DFT results

Task: estimate the DFT-HSE06 result for the (1 1 0) surface plane of SrB6 (strontium hexaboride) in Pm-3m (8.9 Å slab).
Answer: calculated band gap 0.00 eV
Experimentally, bulk SrB6 (cubic hexaboride (CaB6 type), Pm-3m) has a band gap of 1.0 eV (20 K, ARPES).

Task: estimate the DFT-PBEsol result for a neutral Cu interstitial in zinc-blende AlP in F-43m (54-atom cell, P-rich) (remark: doubtful).
Answer: E_form 1.37 eV

Task: estimate the revPBE result for substitutional manganese on the titanium site (site 6 of 8) in Ti4AlCN2 in P3m1 (Mn doping level: 12.5%) (remark: doubtful).
Answer: electronic density of states near the Fermi level (within about 0.4 eV) 0.481 states/eV per atom

Task: estimate the MACE-MPA-0 (machine-learned potential) result for the ScYAlN3(11-20) surface in P3m1 (7.9 Å slab).
Answer: surface formation energy 1.88 J m-2